First-principles data

vdW-DF-C09 predicts that Hf2ZrSnO8 in P1, no. 1 has a calculated minimum direct energy gap of 3.173 eV. DFT-PBE predicts that CoNiCu in P3m1, no. 156 (uniaxial strain ∥ [1-100]: -3%, transverse dimensions constant) has a calculated bandgap energy of 0.00 eV. DFT (LDA) gives CoPd3Ni2 in C2/m, no. 12 (-3% uniaxial deformation along [001]) a maximum distance from Pd to its first-shell neighbors of 2.669 Å and an average lateral strain of 1.050 %. PW91 gives Hf3ZrN2 in Amm2, no. 38 (P = 10 GPa) a mean density of states in a window of roughly ±0.2 eV centred on E_F of 0.436 states/eV per atom. DFT-r2SCAN predicts that cubic CsSnI3 has a bulk elastic modulus of 18 GPa. MACE-MPA-0 (machine-learned potential) gives KSb2 in C2/m, no. 12 a volume per atom of 39.3 Å^3/atom. HSE06@PBE gives KH2PO3S in Cm, no. 8 (+3% (100) biaxial strain, out-of-plane dimension fixed) a calculated bandgap energy of 5.77 eV. DFT-PBEsol gives MnO2 in Pnnm, no. 58 (+3% uniaxial deformation along [001]) a mean density of states in a window of roughly ±0.2 eV centred on E_F of 0.198 states/eV per atom, a largest local magnetic moment (spin contribution) of 2.483 Bohr magnetons, an E(ε) − E(0) of 8.534 meV atom⁻¹ and a longitudinal stress in uniaxial tension (+) or compression (−) of 10.60 GPa. Experiment gives unstrained MnO2 (rutile, P42/mnm) an ordered moment of 2.34 μB (for Mn, neutron scattering).